Calculated properties

PET-MAD-S 1.6+D3(BJ) (machine-learned potential) predicts that LiZnP (lithium zinc phosphide) (F4̄3m) has a V/N of 15.1 Å^3/atom. Experiment gives it a volume of 16.08 Å³/atom (diffraction). DFT-PBEsol predicts that hcp Hf (P63/mmc) (at 1 GPa) (remark: without LO-TO splitting) has an ω_max(Γ) of 108 1/cm.